First-principles data

rVV10 run on Hf2TiSSe5 (space group Cm), pressure: 1.5 GPa finished: volume per atom = 23.3 Å3/atom
GGA-PBEsol run on Ti2MoCN2 (space group I4/mmm) finished: bulk elastic modulus = 314 GPa
GGA-PBEsol run on Mg3HgS4 (space group P-43m), -0.75% uniaxial strain along [001] finished: calculated direct band gap = 1.874 eV
HSE03 run on HfNb3CN3 (space group Pm-3m) finished: calculated electronic band gap = 0.00 eV
r²SCAN run on GeHf3O8 (space group P2/m) finished: average nearest-neighbor distance at the 6-coordinate Hf site = 2.070 angstrom
r²SCAN run on Na4LiInO4 (space group C2) finished: ω_max(Γ) of the simulation cell = 527.2 cm^-1, mixing energy relative to Li5InO4 and Na5InO4 in the C2/m structure = 31.26 meV/atom
HSE06+BSE run on ordered Mg0.25Zn0.75O (space group I4/mmm) finished: R at 589 nm = 12.60 %, real part of the complex refractive index at 589 nm = 2.101
GGA-PBEsol run on Al3P2As (space group I-4m2), under biaxial strain of +0.5% in the (110) plane (remark: doubtful) finished: c-axis lattice thermal conductivity at 300 K = 30.38 W/(m K)
GGA-PBEsol run on ScAgGa (space group P-6m2), +1.5% strain applied along the [1-100] axis finished: D(E) averaged from about 0.2 eV below to about 0.2 eV above E_F = 0.726 states/eV per atom, average band velocity magnitude at E_F = 4.331 10⁵ m/s, E_strain = 2.056 meV/atom, uniaxial tensile stress (negative in compression) = 2.314 GPa
PBEsol on HSE06 bands+SOC run on LiYRhBi (space group F-43m) (remark: doubtful) finished: orientation-averaged electron mobility at 300 K = 141.0 cm2/V·s
GGA-PBEsol run on PbO2 (space group I41/amd), under biaxial strain of -1.5% in the (100) plane (remark: without LO-TO splitting) finished: top zone-centre optical mode = 643 cm^-1; vs measured: unstrained PbO2 (P42/mnm): highest zone-centre phonon = 653 cm⁻¹ (Raman)
r²SCAN run on HfSnS2 (space group R-3m) finished: calculated electronic band gap = 0.00 eV
r2SCAN+rVV10 run on ordered MgS0.25Se0.75 (space group Cm) finished: calculated direct band gap = 3.372 eV
GGA-PBEsol run on ordered Sn0.4Ge0.6S0.4Se0.6 (space group R3m) (remark: doubtful: it relaxed to a cell whose proportions differ from the given one's by over 8%) finished: enthalpy of formation = -0.32 eV/atom
vdW-DF-cx run on Cu5NiSn2 (space group I4/mmm) (remark: doubtful: it includes the strain energy of another functional's geometry) finished: enthalpy of formation = -0.03 eV/atom
r²SCAN run on ordered Sc0.4Ga0.4Al0.2N (space group R3m) finished: reciprocal of the direction-averaged inverse hole effective mass = 0.685 m_e
MACE-MPA-0+D3(BJ) (machine-learned potential) run on Ba3SeO6 (space group R-3) finished: enthalpy of formation = -2.24 eV/atom
HSE run on Fe4TiSi3 (space group P4/mmm) finished: frequency of the lowest Γ-point optical mode (negative values denote imaginary frequencies) = 221.3 cm^-1
HSE run on YIrP2 (space group I-4m2) finished: elastic tensor component C13 = 118.5 GPa, elastic tensor component C33 = 277.3 GPa, elastic tensor component C44 = 98.25 GPa, VRH Poisson's ratio = 0.297, longitudinal wave velocity of the polycrystalline aggregate = 5.514 km s⁻¹, speed of sound (shear waves, polycrystal) = 2.966 km s⁻¹
GGA-PBEsol run on WCoIr (space group Imm2) finished: bulk elastic modulus = 319 GPa
GGA-PBEsol run on Na4H2O2BrCl (space group Pm), -3% strain applied along the [010] axis finished: volume per atom = 15.6 Å3/atom
HSE12 run on ordered BeZnTe0.5Se1.5 (space group Pm), under biaxial strain of -1% in the (100) plane finished: volume per atom = 20.9 Å3/atom
GGA-PBEsol run on CaLaPdZn (space group Amm2) finished: volume per atom = 24.7 Å3/atom
r²SCAN run on Ba2CaSiO (space group C2/m) finished: enthalpy of formation = -1.42 eV/atom
MVS run on NaGaS2 (space group I-42d) finished: calculated electronic band gap = 3.96 eV
MACE-MPA-0 (machine-learned potential) run on ordered AlAs0.5Sb0.5 (space group R3m), uniaxial [0001] strain of +3%, laterally clamped finished: E_strain = 7.782 meV/atom, uniaxial tensile stress (negative in compression) = 3.041 GPa
r²SCAN run on alpha-SnS (space group Pnma), under biaxial strain of +2% in the (100) plane finished: E_strain = 4.305 meV/atom, average in-plane stress (tensile positive) = 1.289 GPa
Buckingham (force field) run on TiO2 (space group Pna21), +1% strain applied along the [010] axis finished: E_strain = 0.119 meV/atom, uniaxial tensile stress (negative in compression) = 0.154 GPa
GGA-PBEsol run on Ba3La (space group Pmm2) finished: bulk elastic modulus = 12 GPa
PET-OMat-S (machine-learned potential) run on VSe (space group P-6m2) finished: volume per atom = 16.0 Å3/atom; vs measured: VSe (P63/mmc): volume = 16.59 Å³/atom (diffraction)
evGW@r2SCAN run on tetragonal scheelite BiVO4 finished: calculated direct band gap = 4.160 eV
HSE06+D3 run on SeTe2 (space group P1), under biaxial strain of -1% in the (001) plane finished: calculated direct band gap = 1.163 eV, E_strain = 1.204 meV/atom, average in-plane stress (tensile positive) = -0.569 GPa